Calculated properties

When Cu2CrSnSe4 (Pm) is calculated with r²SCAN, the mean atomic volume is 21 Å³ per atom.

When AlMoO$_3$ (R$\bar{3}$) is calculated with r²SCAN, the mean atomic volume is 10 Å³ per atom.

We ran r²SCAN on La$_5$Mg$_2$Rh$_3$ (I2$_1$3) (no spin) and found that its mean atomic volume is 26 Å³ per atom.

We ran r²SCAN on Cu$_2$GaBSe$_4$ (I$\bar{4}$) and found that its mean atomic volume is 19 Å³ per atom.

When Mg$_2$HgF$_6$ (P$\bar{3}$1m) is calculated with r²SCAN, the mean atomic volume is 13 Å³ per atom.

We ran r²SCAN+U on Y$_4$MnCr$_3$O$_{14}$ (R$\bar{3}$m) and found that its mean atomic volume is 11 Å³ per atom.

When LiErTe$_2$ (I4$_1$/amd) is calculated with r²SCAN+rVV10, the mean atomic volume is 28 Å³ per atom.

When Li$_2$Ag$_2$SnTe$_4$ (Ccce) is calculated with r²SCAN, the mean atomic volume is 31 Å³ per atom.

In the lab, NbN (Fm-3m) shows a volume of 10.50 Å³/atom (diffraction). When NbN (P$\bar{6}$m2) is calculated with r²SCAN, the mean atomic volume is 11 Å³ per atom.

We ran r²SCAN on BaFe$_2$O$_2$S$_2$ (C2/m) and found that its mean atomic volume is 21 Å³ per atom.

In experiments on LiAuS (Fddd), the volume is 18.69 Å³/atom (153 K, diffraction). When LiAuS (Fddd) is calculated with PBE, the mean atomic volume is 19 Å³ per atom.

We ran r²SCAN on Eu$_2$CuBe$_3$Ge$_4$ (P$\bar{4}$m2) and found that its mean atomic volume is 17 Å³ per atom.

We ran rev-vdW-DF2 on TiGeI$_6$ (R$\bar{3}$) and found that its mean atomic volume is 39 Å³ per atom.

In the lab, SrSiO3 (C2/c) shows a volume of 14.87 Å³/atom (293 K, diffraction). When alpha-SrSiO$_3$ is calculated with r²SCAN0, the mean atomic volume is 15 Å³ per atom.

We ran r²SCANh on LiScO$_2$ (I4$_1$/amd) and found that its mean atomic volume is 10 Å³ per atom.

When RbScCl3 (P63/mmc) is calculated with r²SCAN+rVV10, the mean atomic volume is 26 Å³ per atom.

When NiFeVO$_4$ (P4$_1$22) is calculated with r²SCAN+U, the mean atomic volume is 10 Å³ per atom.

We ran r²SCAN+U on Fe$_2$CrO$_3$F$_3$ (P$\bar{1}$) and found that its mean atomic volume is 11 Å³ per atom.

In the lab, MnO(OH) (P21/c) shows a volume of 8.45 Å³/atom (diffraction). We ran r²SCAN on γ-MnO(OH) and found that its mean atomic volume is 8 Å³ per atom.

We ran r²SCAN on GdAlC (Cmcm) and found that its mean atomic volume is 17 Å³ per atom.

When Fr3SnBr5 (Pnma) is calculated with r²SCAN+rVV10, the mean atomic volume is 43 Å³ per atom.

When SnIBr (Pnma) is calculated with r²SCAN+rVV10, the mean atomic volume is 37 Å³ per atom.

When Sr2CoMnO5 (Ima2) is calculated with r²SCAN, the mean atomic volume is 13 Å³ per atom.

When Mn$_3$Rh$_3$IrSb (R3m) is calculated with r²SCAN+rVV10, the mean atomic volume is 15 Å³ per atom.

When Ca$_2$MgAu$_3$ (R$\bar{3}$m) is calculated with r²SCAN, the mean atomic volume is 22 Å³ per atom.

We ran r²SCAN on TlBi$_2$O$_4$Br (P4/mmm) and found that its mean atomic volume is 18 Å³ per atom.

When antiperovskite Ti3TlN is calculated with PBE, the mean atomic volume is 15 Å³ per atom.

When TlSr2NiO5 (P4/mmm) is calculated with r²SCAN, the mean atomic volume is 13 Å³ per atom.

When CaGeO3 (Pnma) is measured, the volume is 10.32 Å³/atom (diffraction). When CaGeO$_3$ perovskite (Pnma) is calculated with PBE, the mean atomic volume is 11 Å³ per atom.

When Mg2RuCuAs2 (P4/nmm) (no spin) is calculated with r²SCAN+rVV10, the mean atomic volume is 17 Å³ per atom.

Measurements on GdInO3 (P63cm) find a volume of 14.27 Å³/atom (273 K, diffraction). When perovskite GdInO$_3$ is calculated with r²SCAN, the mean atomic volume is 13 Å³ per atom.

We ran r²SCAN on NiGeO$_3$ (R$\bar{3}$) and found that its mean atomic volume is 10 Å³ per atom.